Calculated properties

orthorhombic Al5Rh6Ta (space group Cmmm) by MACE-MPA-0 (machine-learned potential) → softest optical mode frequency at q = 0 (negative if unstable) 83.04 cm-1
tetragonal Fe2Mn4GeSi (space group P-4m2), (001)-plane biaxial strain: -2.4% by DFT (PBEsol) (remark: doubtful) → a-axis length 3.851 Å, lattice parameter c 5.747 Å, density ρ 8.419 g/cm³, avg. NN distance rNN 2.393 Å, min. Mn–1NN distance 2.384 Å, longest center-to-vertex distance in the Mn coordination polyhedron 2.936 Å
hexagonal PbV4C2As (space group P-6m2) by r2SCAN-L → volume 13 Å³ per atom
Zr6CrSb2 (space group P-62m), -1.5% uniaxial strain along [1-100], other dimensions held by DFT (PBEsol) → calculated bandgap energy 0.0 eV
tetragonal Ni4GeSi (space group P4/mmm) by DFT (r2SCAN) → calculated bandgap energy 0.0 eV
tetragonal CoPtSr2Si2 (space group P-4m2) by MACE-MPA-0 (machine-learned potential) (remark: doubtful: it relaxed to a cell whose proportions differ from the given one's by over 8%) → volume 24 Å³ per atom
cubic InPd (space group Pm-3m), (111)-plane biaxial strain: +1.5% by DFT (r2SCAN) → a-axis length 3.290 Å, density ρ 10.32 g/cm³, avg. NN distance rNN 2.796 Å, min. In–1NN distance 2.796 Å, longest center-to-vertex distance in the In coordination polyhedron 2.867 Å, strain perpendicular to the (111) plane -1.332 % [lab value: unstrained InPd (CsCl type, Pm-3m): a = 3.22 Å]
Sr2ZrTiO6 (space group P21/c) by DFT (PBEsol) (remark: doubtful) → harmonic mean of the directional hole effective masses 4.500 m₀
cubic In3MgRh (space group Pm-3m) by DFT (r2SCAN) → volume 27 Å³ per atom
Zn5S2SeTe2 (space group Cm) by DFT (PBEsol) (remark: doubtful) → harmonic mean of the directional hole effective masses 0.405 m₀
trigonal Hf2NbCr3N6 (space group P3m1), at p = 10 GPa by hybrid DFT (HSE06) → calculated bandgap energy 0.0 eV
monoclinic Bi2Se3 (dibismuth triselenide) (space group C2/m), at p = 3 GPa by GFN1-xTB (tight binding) → volume 23 Å³ per atom [lab value: Bi2Se3 (R-3m) at ambient pressure: volume 28.38 Å³/atom (diffraction)]
trigonal MgPb5Se3Te3 (space group P3m1), (11-20)-plane biaxial strain: -1.5% by hybrid DFT (HSE06) → calculated direct gap Eg,dir 1.016 eV, strain energy Es 3.481 meV/atom, ⟨σ∥⟩ (tension positive) -1.248 GPa
tetragonal Ga6MoNb (space group P4/mmm) by DFT (r2SCAN) → magnetic moment 0.1 μB/atom
monoclinic CdZnMg4Se6 (space group C2) by MACE-MPA-0 (machine-learned potential) → formation energy -1.0 eV atom⁻¹
hexagonal Xe (xenon) (space group P63/mmc), at p = 1.5 GPa by HSE06+D3 → calculated bandgap energy 7.5 eV [lab value: Xe (Fm-3m) at ambient pressure: optical gap 8.36 eV (n=1 exciton in VUV absorption)]
triclinic Tl4Ag4S6TeSe (space group P1), +3.6% [001] uniaxial strain by hybrid DFT (HSE06) → calculated direct gap Eg,dir 0.277 eV
tetragonal ZrKRbCl6 (space group I-4) by PET-OMAD-S+D3(BJ) (machine-learned potential) → Hill shear modulus 6.99 GPa, VRH-averaged elastic modulus E 18.62 GPa, c11 33.71 GPa, c12 8.16 GPa, c13 14.44 GPa, c33 24.70 GPa
orthorhombic CuPdSbSeS (space group Cmc21) by DFT (r2SCAN) → density ρ 6.625 g/cm³, avg. NN distance rNN 2.386 Å, a-axis length 3.958 Å, b-axis lattice constant 16.39 Å, lattice parameter c 6.222 Å, ⟨dNN⟩ (Sb site, 4-fold coordination) 2.588 Å
tetragonal TiHfPb2O6 (space group I4/mmm) by DFT (r2SCAN) → volume 13 Å³ per atom
rhombohedral CaBr2 (calcium dibromide) (space group R-3m) by MS1 → average electron effective mass 0.85 m₀
orthorhombic SnPb2HgS4 (space group Cmmm) by PET-MAD-S 1.6 (machine-learned potential) → formation energy -0.5 eV atom⁻¹
monoclinic NbTiLu2O7 (space group Cm) by MACE-MPA-0 (machine-learned potential) → bulk modulus B 98 GPa
orthorhombic Cu2CdSnS4 (copper cadmium tin sulphide) (space group Aem2) by SevenNet-l3i5 (machine-learned potential) → volume 22 Å³ per atom